GGA-PBEsol gives PtAlIn in P4/nmm a calculated E_gap of 0.0 eV. DD-r2SCANH predicts that AgAlSc4Se8 in P-42m (uniaxial strain ∥ [100]: +2.4%) (remark: doubtful: the step to a band edge, which was taken from another method's bands, may not hold here) has a calculated E_gap of 2.9 eV. MN15 gives ordered Zn0.25Hg0.75S in R3m a calculated E_gap of 2.2 eV. optB86b-vdW gives ZrHfO4 in R-3m a calculated E_gap of 3.5 eV. HISS+SOC gives B2CPt2Y in I4/mmm a calculated E_gap of 0.0 eV. As measured, it has a band gap of 0 eV (LuNi2B2C type, a metal, no gap). HSE predicts that Al5Co2IrNiRu in Amm2 has a calculated E_gap of 0.0 eV. GGA-PBEsol gives Cd2MgNi2O5 in Cm a calculated E_gap of 0.0 eV. DD-PBE0 gives C4H4Br2HgN2 in C2/c a calculated E_gap of 4.0 eV. HSE predicts that Al2NSn in P63/mmc (with the lattice vectors of Sc2SnN) has a calculated E_gap of 0.0 eV. HSE predicts that SbSe3Sm4 in I4/mmm has a calculated E_gap of 0.0 eV. GFN1-xTB (tight binding) predicts that cubic BN (+1% equibiaxial strain in (111)) has a calculated E_gap of 9.5 eV. As measured, unstrained BN (cubic (zincblende), F-43m) has a band gap of 6.0 eV (indirect). GGA-PBEsol gives AuCrMg2N in P4/mmm (remark: not the ground state) a calculated E_gap of 0.0 eV. revM06 gives GeHgLi2S3Se in P1 (P1 ordering, 50% unlike pairs) a calculated E_gap of 4.0 eV. RS-DDH gives C7H7IN2O in P-1 a calculated E_gap of 4.1 eV. HSE predicts that Ba4Se10Zr3 in I4/mmm (with the lattice vectors of Ba4Zr3S10) has a calculated E_gap of 0.2 eV. LDA gives Cd5BeS3Se3 in P3m1 (remark: doubtful: the result may owe much to the strain of another method's geometry) a calculated E_gap of 0.5 eV. HSE predicts that Hg3STe2 in Imm2 (with the lattice vectors of Cd3STe2) has a calculated E_gap of 0.0 eV. PBEsol+DMFT predicts that In2PbFeCl6 in R-3 has a calculated E_gap of 2.1 eV. evGW0@r2SCAN predicts that Cu2S3SiTeZn in Amm2 (Cm ordering, 42% unlike pairs) has a calculated E_gap of 1.6 eV. GGA-PBEsol predicts that CdK2SiTe4 in Fmm2 (under biaxial strain of +2.25% in the (010) plane, other dimensions fixed) has a calculated E_gap of 0.6 eV. HSEsol predicts that monoclinic Ga2S3 in Cc (+3.6% equibiaxial strain in (001)) has a calculated E_gap of 2.8 eV. In experiments on unstrained Ga2S3 (monoclinic, Cc), the band gap is 3.05 eV (single crystal, 300 K, thermoreflectance). vdW-DF3-opt2 predicts that CI2Se4 in Pna21 (remark: doubtful: it relaxed to a cell whose proportions differ from the given one's by over 8%) has a calculated E_gap of 1.2 eV. MS0 gives C2Ge3Pb in P3m1 (under biaxial strain of -2.25% in the (11-20) plane, other dimensions fixed) a calculated E_gap of 0.0 eV. HSE predicts that Cd5S3Te2 in Imm2 has a calculated E_gap of 1.1 eV. Experimentally, CdS0.6Te0.4 (alloy) has an optical gap of 1.54 eV (film, direct allowed transition, Tauc plot).